Simulation summary

MgSnN2 (P3m1), at a pressure of 12 GPa by DFT (r2SCAN) => calculated lowest direct bandgap 0.379 eV; vs lab value: MgSnN2 (alloy, Fm-3m) at ambient pressure: band gap 2.3 eV
Sn2PbSi5 (Cmm2), biaxial ε∥ = -2%, (001) plane by GFN1-xTB (tight binding) (remark: doubtful: it relaxed to a cell whose proportions differ from the given one's by over 8%) => atomic volume 25.2 Å3/atom
Ga3PAs2 (P3m1), P3m1 chemical order, 17% hetero-pairs by HSE06@PBE => calculated bandgap 1.24 eV
BaIrAgIn2 (I4mm), uniaxially strained by +1% along [110], zero transverse strain by DFT (r2SCAN) => mean NN distance 2.869 Å, shortest Ba–X distance (X in the first shell) 3.501 Å, largest Ba–ligand distance in the first coordination shell 3.869 Å
In3Sn (Pmmn) by DFT-PBEsol => density 7.437 g/cc, mean NN distance 3.254 Å, a-axis length 5.492 Å, lattice constant b 6.692 Å, lattice constant c 5.628 Å, average In-site bond length (12 nearest neighbors) 3.321 Å
NiSi (Pmmn), biaxial ε∥ = -1.2%, (100) plane by DFT-PBEsol (remark: without LO-TO splitting) => highest optical phonon frequency at Γ 432 1/cm; vs lab value: NiSi (Pnma): highest zone-centre phonon 398 cm⁻¹ (film, Raman scattering at room temperature)
Zn5Se2Te3 (I-4m2) by PET-OMAD-S+D3(BJ) (machine-learned potential) => incompressibility 58 GPa
ordered W0.5Mo0.5O2 (P-6m2), -1% strain applied along the [1-100] axis by PET-MAD-S 1.6+D3(BJ) (machine-learned potential) => atomic volume 11.5 Å3/atom
Pb2ZrNbO6 (P4/mmm) by DFT (r2SCAN) => density of states within about 0.2 eV of the Fermi energy 0.360 states/eV per atom
NaNbCl6, sheet by DFT (r2SCAN) => IP 8.02 eV
rutile HfO2 (P42/mnm), biaxial ε∥ = +1%, (001) plane by PET-MAD-S 1.6+D3(BJ) (machine-learned potential) => atomic volume 12.6 Å3/atom; vs lab value: unstrained HfO2 (P21/c): volume 11.53 Å³/atom (diffraction)
NiSc (Pm-3m), biaxial ε∥ = -1.5%, (001) plane by WC => average Fermi velocity 6.074 10⁵ m/s
1T-SnSe2, -1.5% strain applied along the [1-100] axis by PBE+D3(BJ) => a-axis length 3.801 Å, lattice constant c 6.045 Å, density 6.017 g/cc, mean NN distance 2.714 Å, shortest Se–X distance (X in the first shell) 2.714 Å, largest Se–ligand distance in the first coordination shell 2.731 Å; vs lab value: unstrained SnSe2 (P-3m1): a = 3.81, c = 6.14 Å (single crystal); unstrained SnSe2 (trigonal, P-3m1): density 6.01 g/cm³
InBNP (P3m1) by DFT-PBEsol (remark: without LO-TO splitting) => highest optical phonon frequency at Γ 927 1/cm
hexagonal Gd2O3 (P-3m1), -3% strain applied along the [1-100] axis by rigid-ion Morse (force field) (remark: without LO-TO splitting) => highest optical phonon frequency at Γ 493 1/cm; vs lab value: unstrained Gd2O3 (Ia-3): highest zone-centre phonon 569 cm⁻¹ (powder, Raman)
HfTi7Si7Ge (Pm), at 4.5 GPa by DFT (r2SCAN) => largest Hf–ligand distance in the first coordination shell 2.814 Å, change in cell volume -2.758 %